Computed values

| formula | space group | case | functional | calculated E_g [eV] | experiment |
|---|---|---|---|---|---|
| Lu2Si2O7 | C2/m | at 1.5 GPa | HSE06 | 6.54 | Lu2Si2O7 (C2/m) at ambient pressure: optical gap 7.15 eV (10 K, exciton peak in synchrotron VUV luminescence excitation) |
| SrCu₂AsF₈ | P1̄ | - | r2SCAN | 0.00 | - |
| Ar (argon) | Fm3̄m | at 4.5 GPa | LDA | 8.61 | Ar (solid) at ambient pressure: band gap 14.2 eV (ionization to conduction band bottom) |
| Pb₂SnS₃ | Pmmn | +0.5% biaxial strain in the (001) plane | HSE06 | 1.21 | - |